Mg3CdHf4Co6 (space group No. 6)
functional: DFT-HSE06
calculated energy gap: 0.00 eV

C12H8N2Te4 (space group No. 2), external pressure of 2 GPa
functional: r²SCAN+D3(BJ)
N(E) within ~0.4 eV of EF: 0.081 states/eV per atom

4H-Ag (space group No. 194), under uniaxial strain of -2% in the [0001] direction
functional: DFT-r2SCAN
lattice parameter along the a axis: 2.911 Å
ρ_calc: 10.41 g/cc
average strain perpendicular to the loading direction: 0.685 %
measured: unstrained Ag (Fm-3m): density 10.5 g/cm³ (pure); unstrained Ag (P63/mmc): a = 2.886, c = 10 Å (diffraction)

AsGa3N4 (space group No. 25)
functional: PET-OMat-S (machine-learned potential)
atomic volume: 12.8 A^3/atom

In3GaAs2Sb2 (space group No. 42), +0.75% (001) biaxial strain
functional: DFT-PBEsol
E(ε) − E(0): 0.576 meV/atom
average of the two in-plane principal stresses (tension taken as positive): 0.531 GPa

AlGaSSe2 (space group No. 25)
functional: DFT-HSE06
lattice parameter along the a axis: 6.994 Å
cell length b: 6.994 Å
lattice constant c: 11.28 Å
ρ_calc: 3.450 g/cc
mean nearest-neighbour distance: 2.296 Å

Ti4SnSe10 (space group No. 164)
functional: r²SCAN+D3(BJ)
N(E) within ~0.4 eV of EF: 0.268 states/eV per atom

WRh2 (space group No. 139)
functional: HSE12s
B0: 302 GPa

CaLaGaSi (space group No. 38)
functional: DFT-r2SCAN
B0: 56 GPa

CaHgGe (space group P63/mmc)
functional: DFT-r2SCAN
N(E) within ~0.2 eV of EF: 0.128 states/eV per atom

In2Te3 (space group I41md)
functional: PBEsol+D3
calculated minimum direct energy gap: 1.288 eV
measured: In2Te3 (F-43m): smallest direct gap 1.14 eV (298 K)

AgAuNiSn (space group P3m1), at 2.5 GPa
functional: DFT-HSE06
N(E) within ~0.2 eV of EF: 0.260 states/eV per atom
Fermi velocity averaged over the Fermi surface: 5.794 10⁵ m/s

La2Ni4ZnGa3 (space group P-4m2), +2.4% uniaxial strain along [110]
functional: DFT-r2SCAN
average strain perpendicular to the loading direction: -1.169 %

MgGa (space group No. 12), under uniaxial strain of -0.8% in the [001] direction
functional: DFT-r2SCAN
calculated energy gap: 0.00 eV

Fe5Pt4Pd (space group No. 47), external pressure of 12 GPa
functional: AM05
magnetic moment: 1.59 μB/atom

Pb3GeO (space group No. 221)
functional: DFT-r2SCAN
ρ_calc: 9.547 g/cc
mean nearest-neighbour distance: 2.696 Å
lattice parameter along the a axis: 4.980 Å
average distance from the Ge site to its 12 nearest neighbors: 3.522 Å

VP4 (space group C2/c)
functional: DFT-r2SCAN
shortest V–X distance (X in the first shell): 2.340 Å
largest V–ligand distance in the first coordination shell: 2.422 Å

Hf6CdBi2 (space group No. 189)
functional: DFT-r2SCAN
formation energy per atom: -0.08 eV per atom

Cs2TcF6 (space group P-3m1)
functional: DFT-r2SCAN
lattice parameter along the a axis: 6.241 Å
lattice constant c: 4.953 Å
ρ_calc: 4.749 g/cc
mean nearest-neighbour distance: 2.207 Å
shortest Tc–X distance (X in the first shell): 1.946 Å
largest Tc–ligand distance in the first coordination shell: 1.946 Å
measured: a = 6.24, c = 4.98 Å (single crystal, 200 K, single-crystal X-ray diffraction)

MgPb3Sn2Se6 (space group No. 156), under uniaxial strain of -1% in the [11-20] direction
functional: DFT (LDA)
E(ε) − E(0): 0.551 meV/atom
uniaxial tensile stress (negative in compression): -0.695 GPa

HfSn3Se8 (space group No. 164), using the VSn3Se8 cell parameters
functional: HSE06+D3(BJ)
calculated minimum direct energy gap: 0.653 eV

CuV2O6 (space group No. 2), under uniaxial strain of +2% in the [001] direction
functional: DFT-PBEsol
remark: doubtful
hole effective mass (harmonic mean over directions): 3.909 mₑ

BaCo2Ga5 (space group No. 71)
functional: DFT-PBEsol
N(E) within ~0.2 eV of EF: 0.587 states/eV per atom

K2Ti4O9 (space group C2/m), -1.2% uniaxial strain along [010]
functional: DFT-HSE06
largest K–ligand distance in the first coordination shell: 3.524 Å
average strain perpendicular to the loading direction: 0.404 %